DFT results

hexagonal CaYS<sub>2</sub> in P6<sub>3</sub>/mmc, #194, (11-20) slab, d<sub>slab</sub> = 9.7 Å / DFT (LDA) / vacuum work function: 2.83 eV
tetragonal TiCoGe<sub>2</sub> in P4/nmm, #129, (100) slab, d<sub>slab</sub> = 5.5 Å / r2SCAN+rVV10 / vacuum work function: 4.52 eV
BaLa5Sb6 in C2/m, (010) surface, 13.9 Å film / DFT-HSE06 / vacuum work function: 3.95 eV
1T-TiTe<sub>2</sub> in P-3m1, #164, two-dimensional structure, layer number N = 1 / r2SCAN+D3(BJ) / vacuum work function: 4.92 eV; vs lab value: TiTe2 (1T-CdI2 type, P-3m1): work function 5.5 eV ((001) face, very-low-energy electron diffraction)
monoclinic Pd<sub>3</sub>Ni<sub>7</sub> in C2/m, #12, (110) slab, d<sub>slab</sub> = 10.4 Å / DFT-PBEsol / vacuum work function: 4.87 eV
Y2PdSe in R-3m, (11-20) surface, 7.9 Å film / DFT-PBEsol / vacuum work function: 3.30 eV
cubic YAgCuIn in F-43m, #216, (110) slab, d<sub>slab</sub> = 9.5 Å / DFT (LDA) / vacuum work function: 4.01 eV
orthorhombic ZrPdSb in Pnma, #62, (001) slab, d<sub>slab</sub> = 7.9 Å / HISS / vacuum work function: 3.69 eV
orthorhombic FePd<sub>3</sub>Cu in Cmcm, #63, (100) slab, d<sub>slab</sub> = 3.9 Å / DFT-HSE06 / vacuum work function: 4.77 eV
tetragonal Mg<sub>3</sub>TaPd<sub>4</sub> in P4/mmm, #123, (110) slab, d<sub>slab</sub> = 6.2 Å / DFT-r2SCAN / vacuum work function: 4.13 eV
La2SbSe in R-3m, (11-20) surface, 4.4 Å film / DFT-HSE06 / vacuum work function: 2.78 eV
cubic MnRhCoZn in F-43m, #216, (110) slab, d<sub>slab</sub> = 6.1 Å / DFT (LDA) / vacuum work function: 4.81 eV
ScPtSn, (110)-oriented film, thickness ≈ 9 Å / rMS-RPBEl / vacuum work function: 3.66 eV
BaIrO3 in P63mc, (10-10) surface, 14.8 Å film / DFT-PBEsol / vacuum work function: 2.88 eV
Pd8AuIn2 in Immm, (001) surface, 6.0 Å film / DFT-HSE06 / vacuum work function: 4.59 eV
PtTe5 in Cmmm, (100) surface, 8.2 Å film / r2SCAN+SOC / vacuum work function: 4.75 eV
hexagonal Hf<sub>3</sub>IrAl<sub>3</sub>Si<sub>2</sub> in P-62m, #189, (10-10) slab, d<sub>slab</sub> = 5.7 Å / DFT-r2SCAN / vacuum work function: 3.56 eV
ScSbSe, (110)-oriented film, slab thickness of about 11 Å, indexed in the ordered cell, Sc atoms nearest the surface replaced with Al / DFT-HSE06 / vacuum work function: 3.72 eV
trigonal Hf<sub>2</sub>NiCu<sub>3</sub>Al<sub>2</sub> in P3m1, #156, (11-20) slab, d<sub>slab</sub> = 10.4 Å / GAM / vacuum work function: 4.32 eV
CaPtAl2, (11-20) film, about 9 Å thick (on the ordered crystal's own axes), with In for the outermost Al / HISS / vacuum work function: 3.93 eV
tetragonal Ta<sub>4</sub>NbGe<sub>3</sub> in I4/mcm, #140, (010) slab, d<sub>slab</sub> = 10.1 Å / DFT-PBEsol / vacuum work function: 4.56 eV
orthorhombic W<sub>2</sub>B<sub>3</sub> in Imm2, #44, (100) slab, d<sub>slab</sub> = 9.1 Å / DFT-r2SCAN / vacuum work function: 5.11 eV
hexagonal Mg<sub>3</sub>Y<sub>3</sub>Ir<sub>2</sub>Au in P-62m, #189, (10-10) slab, d<sub>slab</sub> = 6.4 Å / DFT-r2SCAN / vacuum work function: 3.17 eV
Y3AgCu2 in P4/mmm, (110) surface, 7.4 Å film / DFT-r2SCAN / vacuum work function: 3.23 eV
LaScSe<sub>2</sub>, (11-20)-oriented film, slab thickness of about 12 Å, indexed in the ordered cell, La atoms nearest the surface replaced with Sm / DFT-PBEsol / vacuum work function: 2.88 eV
Cs2BiF6 in P-3m1, (10-10) surface, 5.6 Å film / DFT-r2SCAN / vacuum work function: 4.92 eV
trigonal RuIrPd in P3m1, #156, (11-20) slab, d<sub>slab</sub> = 8.1 Å / DFT (LDA) / vacuum work function: 4.77 eV
tetragonal Cu<sub>2</sub>VS<sub>4</sub> in P-42m, #111, two-dimensional structure, 2 monolayers / DFT (LDA) / vacuum work function: 5.97 eV
SrPt2CuGa in I-4m2, (100) surface, 6.3 Å film / r2SCAN+SOC / vacuum work function: 3.71 eV
tetragonal Sr<sub>2</sub>Pd in I4/mcm, #140, (101) slab, d<sub>slab</sub> = 10.1 Å / HSE12s / vacuum work function: 2.59 eV
CoAg2Cu2 in I4/mmm, (101) surface, 8.1 Å film / DFT-PBEsol / vacuum work function: 4.52 eV
YScPd2Ga2 in P-3m1, (10-10) surface, 11.4 Å film / DFT-PBEsol / vacuum work function: 4.52 eV